Simulation summary

Task: estimate the PBEsol+D3(BJ)-ATM result for cubic Ca3PBr3 (Pm-3m, no. 221).
Answer: static dielectric constant 11.1

Task: estimate the r2SCAN result for hexagonal GeO2 (-1.6% strain applied along the [1-100] axis).
Answer: static dielectric constant 5.9
Experiment gives unstrained GeO2 (P42/mnm) a static permittivity of 14.5 (single crystal, in the basal plane, infrared reflectance).

Task: estimate the N12 result for hexagonal InKO2 (P6_3/mmc, no. 194) (+2% (11-20) biaxial strain).
Answer: static dielectric constant 11.3

Q: What does PBEsol give for AlNbO4 (F-43m)?
A: The static dielectric constant is 3.8.
Measurements on AlNbO4 (C2/m) find a static permittivity of 12 (ceramic, at microwave frequency).

Task: estimate the PBEsol result for wolframite-type GaTaO4 (P2/c).
Answer: static dielectric constant 22.5

Q: What does r2SCAN+D4 give for rhombohedral Rb3SbF6 (R3, no. 146)?
A: The static dielectric constant is 7.7.

Q: What does PBEsol give for VCoGe (F-43m) (remark: doubtful)?
A: The static dielectric constant is 43.3.

Task: estimate the PBEsol result for tetragonal ThNCl (P4/nmm, no. 129).
Answer: static dielectric constant 22.6